Calculated properties

intermetallic Ti3Mn8Al in #156 by PBEsol -> mean atomic volume 12.0 A^3/atom
intermetallic Ir3AgCu2Al2 in #47 by LDA -> mean atomic volume 13.1 A^3/atom
calcium yttrium selenide CaYSe2 in #166, +4.5% equibiaxial strain in (0001) by LAK -> mean atomic volume 26.8 A^3/atom
Ge1 Sb1 Sc1 Te4 in #160 by r²SCAN+rVV10 -> mean atomic volume 30.2 A^3/atom
Mn2B (dimanganese boride) in #140, pressure: 6 GPa by r2SCAN -> mean atomic volume 8.4 A^3/atom [expt.: Mn2B (I4/mcm) at ambient pressure: volume = 9.29 Å³/atom (diffraction)]
chromium molybdenum manganese silicide CrMo2Mn6Si3 in #12 by SevenNet-l3i5 (machine-learned potential) -> mean atomic volume 11.9 A^3/atom
antifluorite magnesium germanide by r2SCAN -> mean atomic volume 21.4 A^3/atom
Y2S3 (yttrium sulfide) in #11 by PBEsol -> mean atomic volume 23.9 A^3/atom
CTe2 (carbon ditelluride) in #136 by rev-vdW-DF2 -> mean atomic volume 35.1 A^3/atom
zirconium palladium nickel silicide ZrPd2NiSi4 in #6, +2.25% equibiaxial strain in (100) by r2SCAN -> mean atomic volume 15.1 A^3/atom
intermetallic NiAg8In5 in #38, -1.5% equibiaxial strain in (001) by r2SCAN -> mean atomic volume 18.3 A^3/atom
Na2O in Fd-3m, -1% biaxial strain in the (111) plane by r2SCAN -> mean atomic volume 40.6 A^3/atom [expt.: unstrained Na2O (Fm-3m): volume = 14.25 Å³/atom (diffraction)]